First-principles data

BaCu2TiS4 [No. 23], at 3 GPa / evGW@r2SCAN / computed E_g (direct) 1.943 eV
Ag2GeS3 [No. 9] / MN15 / computed E_g (direct) 3.107 eV; vs experiment: Ag2GeS3 (Cmc21): smallest direct gap 2.13 eV (powder, UV-vis diffuse reflectance)
C12H10O2 [No. 14] / HISS / computed E_g (direct) 3.705 eV
MgZnNa4Si2Se8 [No. 38], at 3 GPa / HSE12s / computed E_g (direct) 2.436 eV
Na2CdBr4 [Cmmm], -1.5% uniaxial strain along [001] / HSE06 hybrid DFT / computed E_g (direct) 4.385 eV / median optical excitation energy 9.515 eV / strain energy per atom 0.914 meV/atom / uniaxial stress (tension positive) -0.476 GPa
CuAlS2 [No. 166] / DD-r2SCANH+SOC / computed E_g (direct) 3.541 eV; vs experiment: CuAlS2 (I-42d): band gap 3.5 eV (optical absorption and thermoreflectance)
C6Cl4S6Os2 [No. 12], at 2 GPa / BEEF-vdW / computed E_g (direct) 2.016 eV
MgCd2Hg2Te5 [No. 44] / r2SCAN0 / computed E_g (direct) 1.805 eV
Sr5Bi2OTe [No. 123], at 4.5 GPa / DD-PBE0 / computed E_g (direct) 1.006 eV
SnSe [No. 11], -3% uniaxial strain along [100] / rVV10 / computed E_g (direct) 0.382 eV; vs experiment: unstrained SnSe (orthorhombic layered Pmcn, Pnma): smallest direct gap 1.05 eV (300 K, polarised white-light reflection/transmission)
SiSn [F-43m], +0.75% biaxial strain in the (111) plane / evGW0@r2SCAN / computed E_g (direct) 1.278 eV
Hf2SnS5Se [P3m1] / HSE06+D3(BJ) / computed E_g (direct) 2.248 eV / median optical excitation energy 5.969 eV